Simulation summary

With MACE-MPA-0 (machine-learned potential), we obtain for Ge2SnTiO6 (P4/mmm, tetragonal) a volume of 12.5 Å³/atom.
Calculations on wurtzite ZnS (P63mc) with PET-MAD-S 1.6 (machine-learned potential) yield a volume of 19.6 Å³/atom. In experiments on ZnS (P63mc), the volume is 19.81 Å³/atom (diffraction).
Calculations on GaBO2S (Ima2, orthorhombic) with PBEsol yield a volume of 13.3 Å³/atom.
With SevenNet-0 (machine-learned potential), we obtain for FeCo2 (C2/m, monoclinic) (-1.5% uniaxial deformation along [001]) a volume of 11.1 Å³/atom.
With PBE, we obtain for ZnFeC2O6 (R-3, rhombohedral) a volume of 9.9 Å³/atom.
Calculations on InGa3N4 (Amm2, orthorhombic) with PBE+D3 yield a volume of 12.8 Å³/atom.
With PET-OMat-S (machine-learned potential), we obtain for ZnMnS2 (Cm, monoclinic) a volume of 21.2 Å³/atom.
With PBE, we obtain for Hf4ZnSi (I422, tetragonal) a volume of 19.2 Å³/atom.